DFT results

compound  space group  system  experiment  functional  remark  result
InAl3P2As2  Pm  -  -  r²SCAN  -  unit-cell parameter a 6.951 Å; b-axis lattice constant 4.013 Å; c 6.967 Å
Hf2ZrPdNiCuAl3  Pm  -  -  GGA-PBEsol  -  enthalpy of formation -0.61 eV per atom
MgCdS2 (010)  Pmc21  21.1-Å-thick slab  -  BEEF-vdW  -  electron affinity (EA) 4.29 eV
Mn2Ni9Sb  P4/mmm  Si incorporated on the Sb sublattice, site fraction 1/4  -  GGA-PBEsol  -  density of states within about 0.4 eV of the Fermi energy 0.997 states/eV per atom; near-EF spin polarization 10.70 %; net μ_spin per cell 37.58 μ_B; largest atomic spin magnetic moment 3.143 μ_B
FeAlGe (001)  P4/nmm  21.9-Å-thick slab  -  HISS  doubtful: it includes the strain energy of another functional's geometry  surface energy per unit area 1.51 J/m2
Ga2Te5 (digallium pentatelluride)  I4/m  W incorporated on the Te sublattice (4-fold site), site fraction 1/20  Ga2Te5 (I4/m): smallest direct gap = 1.36 eV (film, optical absorption corrected for scattering)  DD-PBE0  -  computed largest gap near EF 0.949 eV; computed energy gap between occupied and unoccupied states 0.949 eV; net μ_spin per cell 4 μ_B; largest atomic spin magnetic moment 2.860 μ_B
NpSeO5  P21/m  sheet, 1L  -  HSE06+D3(BJ)  doubtful  computed band-gap energy 3.40 eV
pyrochlore-type lanthanum zirconate  -  As incorporated on the O sublattice (next to 4 La), site fraction 1/28  -  r2SCAN+rVV10  -  net μ_spin per cell 1 μ_B; largest atomic spin magnetic moment 0.484 μ_B